compound	symmetry	case	functional	result	experiment
InSnI3	Cmcm, orthorhombic	S at the I position (site 2 of 2), site fraction 1/18	HSE06	substitutional energy 0.85 eV	-
IrCoPt	I4mm, tetragonal	Mn at the Ir position, site fraction 1/18	r2SCAN+rVV10	density of states within about 0.4 eV of the Fermi energy 0.977 states/eV per atom; spin polarisation in the vicinity of the Fermi level 1.45 %; maximum site-projected spin moment 3.790 Bohr magnetons	-
LaCo2AsN	Cmcm, orthorhombic	-	PBEsol	lattice constant a 3.745 Å; cell parameter along the b axis 10.90 Å; lattice constant c 6.842 Å; density ρ 8.221 g/cm^3; mean nearest-neighbor separation 2.088 Å; mean nearest-neighbour distance of Co 1.825 Å	a = 3.76, b = 11.167, c = 7.019 Å (300 K, powder X-ray diffraction, on the paper's own axes)
In2S3	R-3c	Ti substituting for In, 1 in 16	r2SCAN	lattice constant a 6.584 Å; lattice constant c 17.67 Å; volumetric strain based on volume per atom -0.861 %	-
Cr	Pm-3n	Ru substituting for Cr (12-fold site), 1 in 32	HSE06	substitutional energy -0.16 eV	-
anti-ReO3 cuprous nitride	-	Si at the N position, site fraction 1/8	r2SCAN+D3(BJ)-ATM	calculated electronic gap between occupied and empty levels 0.000 eV	-
Hf2SnSSe5	P3m1, trigonal	Al at the Sn position, site fraction 1/4	r2SCAN+D3(BJ)	lattice constant a 3.725 Å; lattice constant c 18.58 Å; average of the 6 shortest interatomic distances from the doping site 2.584 Å; volumetric strain based on volume per atom -1.445 %	-
MgZn2P2	P-3m1, trigonal	-	MACE-MPA-0 (machine-learned potential)	isotropic shear modulus μ (Hill approximation) 29.84 GPa; Hill Young's modulus EH 79.23 GPa; C11 135.6 GPa; C12 65.80 GPa; C13 45.62 GPa; C33 111.7 GPa	-